Computed values

Within r2SCAN+U, CoNa4O3 (space group Cc, #9) is found to have a largest atomic moment of 2.38 μB, a magnetisation of 0.00 T and a lead of parallel spins over the best other order of -3 meV per magnetic atom.

RuSrO4 (space group I4_1/a, #88) was studied in DFT (r2SCAN), where its largest atomic moment equals 0.80 μB, its magnetisation equals 0.00 T and its lead of parallel spins over the best other order equals -9 meV per magnetic atom.

Sr3GaO (space group Pm-3m) was studied in DFT (r2SCAN), where its largest atomic moment equals 0.29 μB, its magnetisation equals 0.00 T, its size of the spin polarisation at Fermi level equals 0.00 % and its lead of parallel spins over the best other order equals -10 meV per magnetic atom.

Co36O37 (space group P3m1, #156) was studied in r2SCAN+U, where its largest atomic moment equals 2.53 μB and its magnetisation equals 1.42 T.

Within r2SCAN+rVV10, Mn5GeSi2 (space group Amm2, #38) is found to have a largest atomic moment of 3.30 μB, a magnetisation of 1.61 T, a size of the spin polarisation at Fermi level of 6 % and a lead of parallel spins over the best other order of 34 meV per magnetic atom.

Cs3Ir2O8 (space group R-3m) was studied in DFT (r2SCAN) (remark: the magnetic order is undecided), where its largest atomic moment equals 0.43 μB, its magnetisation equals 0.13 T, its size of the spin polarisation at Fermi level equals 100 % and its lead of parallel spins over the best other order equals 3 meV per magnetic atom.

Mn24PbSi7O32F16 (space group Cm, #8) was studied in r2SCAN+U, where its largest atomic moment equals 4.23 μB, its magnetisation equals 0.00 T and its lead of parallel spins over the best other order equals -23 meV per magnetic atom.

Within r2SCAN+rVV10, VBiSb14Te24 (space group Cm, #8) (remark: the magnetic order is undecided) is found to have a largest atomic moment of 2.37 μB, a magnetisation of 0.02 T, a size of the spin polarisation at Fermi level of 70 % and a lead of parallel spins over the best other order of 3 meV per magnetic atom.

Mo8Sc7FeBa16O48 (space group Fmmm, #69) was studied in r2SCAN+U, where its largest atomic moment equals 3.49 μB, its magnetisation equals 0.00 T and its lead of parallel spins over the best other order equals -14 meV per magnetic atom.

Experimentally, LaCo2As2 (I4/mmm) has a saturation moment per atom of 0.2 μB (single crystal, 2 K, magnetization against field). Within DFT-PBEsol, LaCo2As2 (space group I4/mmm) is found to have a largest atomic moment of 0.78 μB, a magnetisation of 0.23 T, a size of the spin polarisation at Fermi level of 3 % and a lead of parallel spins over the best other order of 7 meV per magnetic atom.

Within DFT (r2SCAN), Ni3AlO6 (space group P-3m1) (remark: the magnetic order is undecided) is found to have a largest atomic moment of 1.62 μB, a magnetisation of 0.36 T, a size of the spin polarisation at Fermi level of 100 % and a lead of parallel spins over the best other order of 1 meV per magnetic atom.

Mn2O4B (space group P2_1/c, #14) was studied in r2SCAN+U, where its largest atomic moment equals 4.16 μB, its magnetisation equals 0.00 T and its lead of parallel spins over the best other order equals -13 meV per magnetic atom.

Sr2Rh3Cu (space group R-3m) was studied in DFT (r2SCAN) (remark: the magnetic order is undecided), where its largest atomic moment equals 0.41 μB, its magnetisation equals 0.00 T, its size of the spin polarisation at Fermi level equals 0.00 % and its lead of parallel spins over the best other order equals -2 meV per magnetic atom.

Within hybrid DFT (HSE06), spiroffite (Mn2Te3O8) is found to have a largest atomic moment of 4.19 μB, a magnetisation of 0.00 T and a lead of parallel spins over the best other order of -13 meV per magnetic atom.

Within DFT (r2SCAN), scheelite gadolinium arsenate is found to have a largest atomic moment of 6.89 μB, a magnetisation of 0.00 T and a lead of parallel spins over the best other order of -1 meV per magnetic atom.

La2InO2 (space group I4/mmm) was studied in DFT (r2SCAN), where its largest atomic moment equals 0.65 μB, its magnetisation equals 0.00 T and its lead of parallel spins over the best other order equals -32 meV per magnetic atom.